Calculated properties

crystal & space group & system & experiment & theory & result \\
\hline
MgZr8Al2Pb3SnN4 & P3m1 & - & - & DFT-r2SCAN & volume 19 Å³/atom \\
CaCsGeTe₃ & P-31m, no. 162 & - & - & r²SCAN+rVV10 & volume 40 Å³/atom \\
CuGe2O5 & P21/m & - & - & r²SCAN+U+rVV10 & formation energy -1.6 eV/atom \\
LaAgAlTaO6 & P4/nmm & - & - & DFT-r2SCAN & volume 12 Å³/atom \\
Si₉N₁₁ & P6/m, no. 175 & - & - & DFT-r2SCAN & formation energy -1.1 eV/atom \\
Be2SiC2 & P42/nmc & (203) surface & - & r²SCAN+rVV10 & surface energy 2.1 J/m2 \\
Cu11Hg4Si5Te20 & I-42m & - & - & DFT-r2SCAN & volume 28 Å³/atom \\
BaW3ReN5 & P4mm & - & - & r²SCAN+rVV10 & bulk modulus 204 GPa \\
Rh₄Ca₃Ge₁₃ & Pm-3n, no. 223 & (100) facet, alternative termination & - & DFT-r2SCAN & surface energy 0.9 J/m2 \\
CuBa₁₀B₅N₁₂ & P4/mmm, no. 123 & (110) facet & - & DFT-r2SCAN & surface energy 0.7 J/m2 \\
Bi₂Ba₈O₁₁ & P-1, no. 2 & - & - & DFT-r2SCAN & shear modulus 23 GPa; Young's modulus 60 GPa \\
Hf₂Sb & C2/m, no. 12 & - & - & DFT-r2SCAN & formation energy -0.5 eV/atom \\
gallium oxychloride (GaOCl) & Pca2₁, no. 29 & - & - & DFT-HSE06 & theoretical band gap 4.2 eV \\
Hf4PdAu & P4/mmm & - & - & DFT-r2SCAN & mean energy of a set of vacancies 2.54 eV \\
Cd₂Zn₄N₃H₆F₉ & Pmn2₁, no. 31 & (301) facet & - & DFT-r2SCAN & surface energy 0.3 J/m2 \\
Sc₃LaSe₆ & P2₁/m, no. 11 & - & - & DFT-r2SCAN & density 5.11 g/cm³; energy above competing phases 36 meV/atom; cohesive energy 5.16 eV/atom \\
Mo₂Zn₃O₉ & P2₁/m, no. 11 & (001) facet & - & DFT-r2SCAN & surface energy 0.5 J/m2 \\
Mg₃₈GeO₄₀ & Pm, no. 6 & - & - & DFT-HSE06 & theoretical band gap 6.0 eV \\
NbCu₂AgTe₄ & P-42m, no. 111 & (001) facet & - & DFT-r2SCAN & ionization potential 4.5 eV \\
ZrMgAs₂ & P6₃mc, no. 186 & (20-21) facet & - & DFT-r2SCAN & surface energy 0.9 J/m2 \\
Co₂₃BeO₂₄ & P1, no. 1 & - & - & r²SCAN+U & density 5.19 g/cm³; energy above competing phases 10 meV/atom \\
lutetium monogermanide (LuGe) & P-62m, no. 189 & - & - & DFT-r2SCAN & shear modulus 49 GPa; Young's modulus 121 GPa \\
MgAu2F8 & P21/c & - & - & DFT-r2SCAN & shear modulus 17 GPa; Young's modulus 40 GPa \\
orthorhombic germanium monosulfide & Pnma, no. 62 & - & volume = 20.48 Å³/atom (diffraction) & optB86b-vdW & volume 21 Å³/atom \\